Simulation summary

We ran hybrid DFT (HSE06) on WInCl6 (space group F-43m) (remark: doubtful: it includes the strain energy of another functional's geometry) and found that its enthalpy of formation is -0.85 eV atom⁻¹.
When Hg1 Pb5 S4 Se2 (space group P$\bar{6}$m2, #187) is calculated with SCAN+rVV10, the atomic volume is 31.8 Å3/atom.
We ran hybrid DFT (HSE06) on N2 Te1 Zr2 (space group Immm, #71) and found that its distance from tellurium to the furthest atom in its first coordination sphere is 2.983 Å.
When Co3 Ni1 (space group I4/mmm, #139) (+2% uniaxial strain along [110], other dimensions held) is calculated with DFT (r2SCAN), the average distance from each atom to its closest neighbor is 2.476 Å, the shortest Ni–neighbor distance in the first coordination shell is 2.474 Å and the distance from nickel to the furthest atom in its first coordination sphere is 2.529 Å.
When Mo2 Te4 V1 (space group P$\bar{1}$, #2) is calculated with DFT-PBEsol, the atomic volume is 21.4 Å3/atom.
We ran DFT-PBEsol on H4 K2 Ni1 (space group I4/mmm, #139) (remark: without LO-TO splitting) and found that its highest Γ-point phonon frequency is 1844 cm⁻¹.
We ran DFT-PBEsol on Al1 Cd2 N1 S2 (space group Cmc2$_{1}$, #36) (remark: doubtful) and found that its hole conductivity effective mass (directional harmonic mean) is 0.728 m0.
When MoCo5 (space group Cmmm) is calculated with DFT-PBEsol, the wavenumber of the lowest-lying optical phonon at the Brillouin zone centre (negative if imaginary) is 172.9 cm⁻¹.
When Co6 Fe1 Pd1 (space group Pmm2, #25) is calculated with optB88-vdW, the net magnetic moment μ is 1.55 μ_B/atom.
We ran DFT (r2SCAN) on Nb1 Ta1 Ti1 (space group P3m1, #156) and found that its atomic volume is 17.7 Å3/atom.
When In2 Mg5 Pd1 (space group I4/mmm, #139) (+0.5% biaxial strain in the (001) plane) is calculated with DFT (r2SCAN), the atomic volume is 20.2 Å3/atom.
When V2Ta3W2C7 (space group R3m) is calculated with DFT-PBEsol, the density of electronic states g(E) within roughly 0.4 eV on either side of the Fermi level is 0.452 states/eV per atom.
When In3 Te4 (space group R$\bar{3}$m, #166) (+1.6% uniaxial strain along [1-100]) is calculated with HSE06+D3(BJ), the calculated energy gap is 0.00 eV.
We ran hybrid DFT (HSE06) on Be1 Mg1 P4 Si2 (space group I$\bar{4}$, #82) and found that its atomic volume is 18.6 Å3/atom.
When PuNTe (space group P4/nmm) (+1% biaxial strain in the (001) plane) is calculated with PBEsol+SOC, the density of electronic states g(E) within roughly 0.2 eV on either side of the Fermi level is 1.725 states/eV per atom, the highest spin magnetic moment among all atomic sites is 3.468 μ_B and the maximum magnitude of the site-projected orbital moment is 1.388 μ_B.
When Sc4AsTeSeS (space group P2/m) is calculated with BEEF-vdW, the density of electronic states g(E) within roughly 0.4 eV on either side of the Fermi level is 0.513 states/eV per atom.
When SO2 (space group Aea2) (at 1 GPa) is calculated with GW (G0W0 from r2SCAN), the calculated min. direct gap is 7.215 eV.
When Co7Pd2 (space group P-62m) is calculated with DFT (LDA) (remark: doubtful: it includes the strain energy of another functional's geometry), the enthalpy of formation is 0.16 eV atom⁻¹.
We ran hybrid DFT (HSE06) on SnHg3S4 (space group P-43m) (+2% biaxial strain in the (001) plane, other dimensions held) and found that its calculated min. direct gap is 1.637 eV, its E$_{strained}$ − E$_{unstrained}$ is 7.297 meV per atom and its mean in-plane normal stress in the tension-positive convention is 2.015 GPa.
When Fe1 La2 Se6 Ti1 (space group Fm$\bar{3}$m, #225) is calculated with DFT (r2SCAN), the calculated energy gap is 0.00 eV.
We ran HISS on Al4 Cu1 Ge2 Sc1 (space group R$\bar{3}$m, #166) (+3.6% shear strain between [0001] and [11-20]) and found that its calculated energy gap is 0.00 eV.
When BaSeCl (space group Immm) is calculated with hybrid DFT (HSE06), the calculated min. direct gap is 2.706 eV.
We ran DFT (r2SCAN) on Cr1 Hf1 N4 Ti2 (space group R3m, #160) (at 6 GPa) and found that its density of electronic states g(E) within roughly 0.2 eV on either side of the Fermi level is 0.297 states/eV per atom, its spin polarisation near the Fermi level is -16.19 % and its highest spin magnetic moment among all atomic sites is 2.562 μ_B.
When Ni4 Pd5 (space group I4/mmm, #139) is calculated with DFT-PBEsol, the atomic volume is 12.9 Å3/atom.
We ran SevenNet-l3i5 (machine-learned potential) on ThSi2-type YSi$_{2}$ (space group I4$_{1}$/amd, #141) and found that its atomic volume is 19.4 Å3/atom. In the lab, YSi2 (P6/mmm) shows a volume of 17.71 Å³/atom (diffraction).
We ran DFT (r2SCAN) on Pd1 Sb2 U1 (space group P4/nmm, #129) (+3% biaxial strain in the (001) plane, other dimensions held) and found that its net magnetic moment μ is 0.00 μ_B/atom.
When Hg4 Se1 Te5 Zn2 (space group Cm, #8) is calculated with DFT (r2SCAN), the atomic volume is 32.1 Å3/atom.
When a nanosheet of S2 Se2 Sn1 Ti1 is calculated with HSEsol, the calculated energy gap is 0.00 eV.
We ran HLE16 on Pt3 Si3 Ti2 Zr1 (space group P3m1, #156) (-2% biaxial strain in the (0001) plane) and found that its electron effective mass m* is 0.46 m0.
We ran DFT (r2SCAN) on B1 Co2 Ta1 (space group P2$_{1}$/c, #14) and found that its density of electronic states g(E) within roughly 0.4 eV on either side of the Fermi level is 0.776 states/eV per atom, its polycrystalline shear modulus in the Voigt-Reuss-Hill approximation is 146.1 GPa, its isotropic Young's modulus in the Voigt–Reuss–Hill (VRH) scheme is 376.5 GPa, its Poisson's ratio (Voigt–Reuss–Hill average) is 0.289, its longitudinal sound velocity v$_{l}$ (polycrystalline) is 6.343 km/s and its polycrystalline transverse sound velocity is 3.458 km/s.
We ran r2SCAN+rVV10 on S7 Sn4 Te1 (space group R3m, #160) (on the lattice of Mo4TeS7) and found that its average distance from each atom to its closest neighbor is 2.410 Å and its mean distance between the tin site and the 6 closest atoms is 2.774 Å.
We ran WC on K1 Nb1 O3 (space group Pm$\bar{3}$m, #221) and found that its electron effective mass m* is 0.38 m0.